First-principles data

* CaPbSn2O6 (space group Pmm2, #25): DFT (PBEsol) theoretical density 7.136 g cm⁻³, mean distance to the closest neighbouring atom 2.116 Å, a 4.035 Å, lattice parameter b 8.097 Å, lattice parameter c 4.136 Å, mean Sn-site bond distance (CN = 6) 2.050 Å
* MgZnO2 (space group I-42d, #122), -1% isotropic strain within the (100) plane: DFT (PBEsol) strain-induced change in total energy 0.796 meV atom⁻¹, average in-plane normal stress (+ tensile, − compressive) -1.024 GPa
* L11 NiCu, +2% isotropic strain within the (0001) plane: WC (remark: doubtful) net magnetic moment μ 0.00 μ_B/atom
* bcc indium: r2SCAN+D3(BJ) average volume per atom 25.9 Å³/atom [expt.: In (I4/mmm): volume 26.02 Å³/atom (diffraction)]